According to vdW-DF-C09, RuO4 in I-42m (at 6 GPa) has a volume of 12.1 Å³/atom.

According to PBEsol+D3(BJ), CO2 in R-3m (at 3 GPa) has a volume of 11.3 Å³/atom. Measurements on CO2 (Pa-3) at ambient pressure find a volume of 14.82 Å³/atom (150 K, diffraction).

According to HSE, GaFeCo2 in P4/mmm has a volume of 12.0 Å³/atom. In the lab, GaFeCo2 (Fm-3m) shows a volume of 11.80 Å³/atom (diffraction).

According to r2SCAN+SOC, AlWV in Cmcm has a volume of 14.5 Å³/atom.

At the HSE level, SnInSb2 in R-3m shows a volume of 28.3 Å³/atom.

At the r2SCAN+rVV10 level, SiTeI in C2/m shows a volume of 35.3 Å³/atom.

According to r²SCAN, ScGe2TaO6 in Amm2 has a volume of 13.4 Å³/atom.

At the r2SCAN+D3(BJ) level, SnCuS3 in R-3 (-2.25% uniaxial strain along [0001]) shows a volume of 20.4 Å³/atom.

At the WC level, YGa4ScN6 in P3m1 shows a volume of 13.1 Å³/atom.

According to r2SCAN+SOC, Sn2TiZr5 in I4/mmm has a volume of 21.6 Å³/atom.

According to GGA-PBEsol, Al2ScN3 in P3m1 (at 8 GPa) has a volume of 11.2 Å³/atom.

At the optPBE-vdW level, Na2Mg2SbBi in P4mm shows a volume of 28.5 Å³/atom.